Formula & Symmetry & System & experiment & Method & Remark & Result \\
\hline
3C-silicon carbide & F-43m, no. 216 & - & shear modulus 191 GPa (β), Young's modulus 440 GPa (polycrystal, CVD, over 99.99% dense), C11 390 GPa (cubic), C12 142 GPa (cubic), C44 256 GPa (zinc blende (3C, beta), quoted earlier experiment), Poisson's ratio 0.17 (3C, 298 K, isotropic aggregate average from single-crystal elastic constants) & PBE & - & G$_{VRH}$ 186.6 GPa; VRH Young's modulus 433.2 GPa; elastic constant C$_{11}$ 383.6 GPa; elastic constant C$_{12}$ 127.2 GPa; elastic constant C$_{44}$ 240.1 GPa; ν$_{H}$ 0.161 \\
In5P4Sb & I-4m2 & (100) surface, 6.4 Å film & - & PBEsol & - & E$_{surf}$ 0.65 J/m^2 \\
NbW$_{3}$Se$_{7}$S & Pm, no. 6 & - & - & r2SCAN+D3(BJ) & - & calculated density 8.207 g cm⁻³; mean NN distance 2.537 angstrom; a 5.948 angstrom; lattice parameter b 3.310 angstrom; unit-cell edge length c 12.67 angstrom; angle between the a and c axes of the conventional cell 94.27 degrees \\
Al4P2AsSb & P1 & neutral P vacancy (site 2 of 2), 32-atom cell, from the pure elements & - & MACE-MPA-0 (machine-learned potential) & - & energy of formation 3.39 eV \\
ordered Al$_{0.5}$Ga$_{0.5}$F$_{3}$ & R-3, no. 148 & - & - & PBEsol & doubtful: it includes the strain energy of another functional's geometry & formation energy referenced to the R-3c phases of GaF$_{3}$ and AlF$_{3}$ 5.426 meV atom⁻¹ \\
SnPb3Te4 & Pm-3m & - & - & SevenNet-l3i5 (machine-learned potential) & doubtful: the cell and its end members may not have kept one structure & formation energy referenced to the Fm-3m phases of SnTe and PbTe 2.285 meV atom⁻¹ \\
Ta3V3AsP5 & Cm & - & - & MACE-MPA-0 (machine-learned potential) & - & formation energy -0.76 eV atom⁻¹ \\
copper chromium disulfide & R3m, no. 160 & (11-20) facet, 5.2 Å thick film & - & PBE & doubtful: it includes the strain energy of another functional's geometry & E$_{surf}$ 0.63 J/m^2 \\
RbTl2Bi & I4/mmm & neutral Tl vacancy, under -0.8% of biaxial strain in the (001) plane, 32-atom cell, from the pure elements & - & PBE & - & energy of formation 0.16 eV \\
Bi$_{2}$Sb$_{2}$SeTe$_{5}$ & - & neutral antisite tellurium on the bismuth sublattice in a sheet, pure-element reservoirs, 20-atom supercell & - & LDA & doubtful: it includes the strain energy of another functional's geometry & energy of formation 1.09 eV \\
PbSi$_{5}$GeC$_{5}$ & Cm, no. 8 & - & - & PET-MAD-S 1.6 (machine-learned potential) & - & G$_{VRH}$ 105.8 GPa; VRH Young's modulus 258.1 GPa; highest Γ-point phonon frequency of the simulation cell 806.0 1/cm; formation energy referenced to the Cm phases of PbSi$_{5}$Ge$_{6}$ and PbSi$_{5}$C$_{6}$ 283.4 meV atom⁻¹; ν$_{H}$ 0.220; polycrystalline longitudinal elastic wave velocity v$_{l}$ 7.607 km/s \\
HfZrCl8 & P2 & - & - & PBE+D3(BJ) & - & volume per atom 27.4 Å3/atom \\